With DFT (PBEsol), we obtain for tetragonal PbTiO3 (P4mm) ((110) in-plane biaxial strain of -0.5%) a calculated energy gap of 1.6 eV.
With SevenNet-l3i5 (machine-learned potential), we obtain for RbCuMnN2 (P-4m2) an atomic volume of 16 A^3/atom.
Calculations on InTe (C2/m) with PBE+D3(BJ) (remark: doubtful: the gap is so narrow that the bands may be crossed or inverted) yield a calculated minimum direct band gap of 0.218 eV. In experiments on InTe (I4/mcm), the band gap is 0.22 eV (polycrystal, optical absorption).
Calculations on Ba2BiTaO6 (R-3) with SevenNet-0 (machine-learned potential) yield an atomic volume of 16 A^3/atom.
With DFT (PBEsol), we obtain for Sr4RhTaO8 (C2/m) (sheared by +4.5% between the [100] and [010] axes) a mean nearest-neighbor separation of 2.112 Å, a smallest first-neighbour distance of tantalum of 1.939 Å and a first-shell Ta bond distance (max.) of 1.993 Å.
Calculations on ScNbC2 (R-3m) ((0001) in-plane biaxial strain of -0.5%) with MACE-MPA-0 (machine-learned potential) yield a strain-induced change in total energy of 0.783 meV per atom and an average in-plane stress (tensile positive) of -2.110 GPa.
Calculations on ordered Ga0.5Al0.5N (P3m1) ((0001) in-plane biaxial strain of +3%) with DFT (PBEsol) yield a strain perpendicular to the (0001) plane of -1.600 %.
Calculations on HgZn7Se4S4 (Pm) with Stillinger-Weber (force field) yield an atomic volume of 22 A^3/atom.
With DFT (PBE), we obtain for CuZn2Te3 (P3m1) (at 2 gigapascals) an atomic volume of 27 A^3/atom.
Calculations on CaCo2O4 (Fd-3m) with r2SCAN meta-GGA yield a formation energy from the elements of -1.8 eV per atom.
With PET-MAD-S 1.6+D3(BJ) (machine-learned potential), we obtain for AuSbV2O7 (C2) a lowest zone-center optical phonon frequency (negative if imaginary) of 71.05 cm⁻¹.
With PBE+U, we obtain for EuRhTl (Pnma) a maximum local spin moment of 6.730 μB.
With PET-OMAD-S (machine-learned potential), we obtain for a 2D sheet of SnSb2S2Te2 (isotropic in-plane strain of -0.5%) a lowest zone-center optical phonon frequency (negative if imaginary) of 24.89 cm⁻¹.
With DFT (PBEsol), we obtain for HfTiO4 (Pmn21) (-3% uniaxial strain along [010]) an a-axis lattice constant of 3.840 Å, a lattice parameter b of 6.021 Å, a unit-cell edge length c of 9.440 Å, a crystal density of 4.417 g/cm^3, a mean nearest-neighbor separation of 1.877 Å and a smallest first-neighbour distance of hafnium of 1.924 Å. Experiment gives unstrained HfTiO4 (Pbcn) a density of 7.21 g/cm³.
Calculations on ordered Sc0.8Al0.2N (R-3m) with DFT (PBEsol) yield a formation energy from the elements of -1.9 eV per atom.
Calculations on KBiHf2O6 (Amm2) with DFT (PBE) yield a formation energy from the elements of -2.7 eV per atom.
Calculations on MgGeN2 (R3m) ((0001) in-plane biaxial strain of -2%) with DFT-LDA yield a calculated minimum direct band gap of 0.307 eV. Experimentally, MgGeN2 (Pna21) has a band gap of 4.28 eV (film, optical transmittance).
Calculations on monoclinic RbTaO3 (C2/m) (+3.6% [010] uniaxial strain, lateral dimensions fixed) with HSE06@PBE yield a calculated energy gap of 5.2 eV.
Calculations on ScInGa2O6 (Cm) ((001) in-plane biaxial strain of +1%) with DFT (PBEsol) yield a first-shell O bond distance (max.) of 2.222 Å and a strain perpendicular to the (001) plane of -0.855 %.
Calculations on InAl4P2As3 (R3m) with DFT (PBEsol) yield an orientationally averaged effective hole mass (harmonic average) of 0.254 m₀.
Calculations on a 2D sheet of CdCoBr4 (isotropic in-plane strain of +1%) with r2SCAN meta-GGA yield an electron affinity (EA) of 5.3 eV.
Calculations on TiPtPd2Si4 (Pm) with r2SCAN meta-GGA (remark: doubtful: it relaxed to a cell whose proportions differ from the given one's by over 8%) yield an atomic volume of 15 A^3/atom.
With PBE+U, we obtain for Li3Cr3NiO8 (R-3m) a net magnetic moment μ of 0.6 μ_B/atom.
With HSE06@PBE, we obtain for LiMgAlF6 (P312) a calculated minimum direct band gap of 10.12 eV.